Calculated properties

Pt4SiGe3 (space group Pm), Ag substituting for Pt (site 3 of 4), 12.5% Ag by DFT (r2SCAN) -> length of lattice vector a 5.820 Å, b-axis length 3.681 Å, c lattice constant 6.113 Å, average distance from the impurity site to the 10 nearest atoms 2.763 Å, relative change in volume per atom 1.614 %
CdB₄Sn (space group Pmmm), aluminum-for-cadmium substitution (Al_Cd), site fraction 1/4 by DFT (r2SCAN) -> length of lattice vector a 3.102 Å, b-axis length 4.164 Å, c lattice constant 5.372 Å, average distance from the impurity site to the 12 nearest atoms 2.606 Å, relative change in volume per atom -2.717 %
sinoite (Si₂N₂O), gallium-for-silicon substitution (Ga_Si), site fraction 1/12 by DFT (PBEsol) -> length of lattice vector a 9.017 Å, b-axis length 5.550 Å, c lattice constant 4.915 Å, average distance from the impurity site to the 4 nearest atoms 1.863 Å, relative change in volume per atom 2.481 %
TaS₂, sheet by DFT (PBEsol) -> length of lattice vector a 3.297 Å, average nearest-neighbor distance 2.460 Å, vertical height h between the lowest and highest atoms 3.116 Å, avg. distance from Ta to its 6 NNs 2.460 Å
L11 PtCu, silver-for-platinum substitution (Ag_Pt), Ag doping level: 25% by DFT (r2SCAN) -> length of lattice vector a 2.748 Å, c lattice constant 12.72 Å, average distance from the impurity site to the 12 nearest atoms 2.698 Å, relative change in volume per atom 1.566 %
alpha-PbF₂ by DFT (PBEsol) -> length of lattice vector a 6.398 Å, b-axis length 3.861 Å, c lattice constant 7.651 Å, density 8.617 g cm⁻³, average nearest-neighbor distance 2.438 Å, minimum distance between any two atoms 2.429 Å; vs observed: a = 6.44, b = 3.899, c = 7.651 Å (diffraction, on the paper's own axes), density 8.44 g/cm³ (orthorhombic, 298 K)
Mg₂SnCdSe₄ (space group P4/mmm), indium-for-cadmium substitution (In_Cd), site fraction 1/4 by DFT (PBEsol) -> length of lattice vector a 4.009 Å, c lattice constant 11.30 Å, average distance from the impurity site to the 6 nearest atoms 2.830 Å, relative change in volume per atom 0.541 %
21R-SiC (space group R3m), Al substituting for Si (site 7 of 7), 14.3% Al by DFT (PBEsol) -> length of lattice vector a 3.083 Å, c lattice constant 53.92 Å, average distance from the impurity site to the 4 nearest atoms 1.994 Å, relative change in volume per atom 2.310 %
Fe₂SSe, sheet by DFT (PBE) (remark: doubtful) -> length of lattice vector a 3.649 Å, average nearest-neighbor distance 2.207 Å, vertical height h between the lowest and highest atoms 2.604 Å, avg. distance from Se to its 4 NNs 2.317 Å
C15 MgCu₂ by DFT-LDA -> length of lattice vector a 6.854 Å, density 6.247 g cm⁻³, average nearest-neighbor distance 2.563 Å, avg. distance from Cu to its 6 NNs 2.423 Å; vs observed: a = 7.048 Å (C15), density 5.76 g/cm³ (single crystal, 298 K)
VCoSi (space group F-43m), arsenic-for-silicon substitution (As_Si), site fraction 1/8 by DFT (PBE) -> length of lattice vector a 5.440 Å, average distance from the impurity site to the 4 nearest atoms 2.369 Å, relative change in volume per atom 0.622 %
Cd₃ZnSe₄ (space group P3m1) by DFT (PBEsol) -> length of lattice vector a 4.214 Å, c lattice constant 13.90 Å, density 5.583 g cm⁻³, average nearest-neighbor distance 2.562 Å, minimum distance between any two atoms 2.444 Å
baddeleyite (ZrO₂), titanium-for-zirconium substitution (Ti_Zr), site fraction 1/8 by DFT (PBEsol) -> length of lattice vector a 5.092 Å, b-axis length 5.170 Å, c lattice constant 5.277 Å, average distance from the impurity site to the 7 nearest atoms 2.087 Å, relative change in volume per atom -1.868 %
Mg₅Pb (space group R32) by DFT (PBEsol) -> length of lattice vector a 5.571 Å, c lattice constant 15.62 Å
HfTiO4 (space group P21) by DFT (PBE) -> length of lattice vector a 5.006 Å, b-axis length 5.061 Å, c lattice constant 5.189 Å
YCuAsP (space group P4/nmm) by DFT (r2SCAN) -> length of lattice vector a 3.810 Å, c lattice constant 9.787 Å
InGaSeTe, germanium-for-gallium substitution (Ge_Ga) in a sheet, site fraction 1/9 by DFT (PBEsol) -> length of lattice vector a 4.033 Å, vertical height h between the lowest and highest atoms 5.204 Å, average distance from the impurity site to the 4 nearest atoms 2.622 Å, relative variation of the area per atom 0.970 %
GeSb2STe3, sheet by DFT (PBEsol) -> length of lattice vector a 4.101 Å, average nearest-neighbor distance 2.874 Å, vertical height h between the lowest and highest atoms 10.44 Å, avg. distance from S to its 6 NNs 2.888 Å
HfZr₂TiSi₄ (space group Pm) by DFT (r2SCAN) -> length of lattice vector a 5.224 Å, b-axis length 3.748 Å, c lattice constant 6.865 Å
SnGe (space group F-43m) by DFT (PBEsol) -> length of lattice vector a 6.114 Å, density 5.562 g cm⁻³, average nearest-neighbor distance 2.647 Å, avg. distance from Sn to its 4 NNs 2.647 Å
CoPtSi₄ (space group P4/mmm), zinc-for-cobalt substitution (Zn_Co), site fraction 1/4 by DFT (PBEsol) -> length of lattice vector a 3.932 Å, c lattice constant 5.662 Å, average distance from the impurity site to the 8 nearest atoms 2.496 Å, relative change in volume per atom 3.706 %
In2AlSb3 (space group I-4m2) by DFT (PBE) -> length of lattice vector a 4.596 Å, c lattice constant 19.48 Å, density 5.020 g cm⁻³, average nearest-neighbor distance 2.792 Å, minimum distance between any two atoms 2.733 Å
HfZr4C2N3 (space group Cm) by DFT (PBE) -> length of lattice vector a 10.87 Å, b-axis length 3.276 Å, c lattice constant 8.028 Å
InAl₃AsBi₃ (space group Cm) by DFT (PBEsol) -> length of lattice vector a 14.66 Å, b-axis length 4.429 Å, c lattice constant 7.689 Å, density 6.063 g cm⁻³, average nearest-neighbor distance 2.637 Å, ∠(a, c) of the conventional cell 100.0 degrees